Simulation summary

[TASK] aluminum antimonide AlSb: calculated minimum direct band gap = 2.987 eV; vs measured: smallest direct gap 2.39 eV (zincblende, 0 K)
[HSE06] ordered In₀.₅Ga₀.₅P [Cm]: calculated minimum direct band gap = 1.765 eV; vs measured: In0.5Ga0.5P (alloy, F-43m): band gap 1.85 eV (direct)
[DD-PBE0] strontium tin sulfide Sr₂SnS₄ [P2₁/m]: calculated minimum direct band gap = 3.690 eV
[LDA] chalcopyrite ZnSnP₂, +0.8% uniaxial strain along [001]: calculated minimum direct band gap = 0.616 eV; vs measured: unstrained ZnSnP2 (chalcopyrite, I-42d): band gap 1.66 eV (at Γ)
[LDA] barium indium arsenide BaInAs [P3m1], on the lattice of BaInSb: calculated minimum direct band gap = 0.607 eV
[r²SCAN] L-Mg₂NF, at 20 GPa: calculated minimum direct band gap = 3.571 eV
[HSE06+D3(BJ)] titanium sulfide TiS₂ [P6₃mc], +1.6% biaxial strain in the (0001) plane: calculated minimum direct band gap = 1.107 eV, E_strained − E_unstrained = 6.074 meV per atom, mean biaxial stress (tension positive) = 3.090 GPa
[ωB97X] CaOBr [C2/m]: calculated minimum direct band gap = 10.16 eV
[LDA] Sn₃Si₂Ge [Imm2], -0.5% biaxial strain in the (001) plane (remark: doubtful: the gap is so narrow that the bands may be crossed or inverted): calculated minimum direct band gap = 0.039 eV
[DSH+SOC] sodium lithium tantalum sulfide Na₂LiTaS₄ [P4̄2m]: calculated minimum direct band gap = 6.426 eV
[DD-r²SCANH] niobium oxide Nb₂O₅ [Pmmn]: calculated minimum direct band gap = 5.223 eV; vs measured: Nb2O5 (orthorhombic T-phase, Pbam): band gap 3.42 eV (powder, UV-vis spectroscopy)
[evGW0@PBEsol] titanium tin sulfide TiSnS₄ [I4̄]: calculated minimum direct band gap = 2.991 eV